Q: What does HSE give for Ba2MgS2Br2 in I4/mmm (+2% biaxial strain in the (100) plane)?
A: The calculated direct band gap is 3.672 eV.

Task: estimate the MEAM (force field) result for fcc platinum (+2.25% biaxial strain parallel to (111)).
Answer: mean atomic volume 15 Å³/atom
Experimentally, unstrained Pt (Fm-3m) has a volume of 15.09 Å³/atom (diffraction).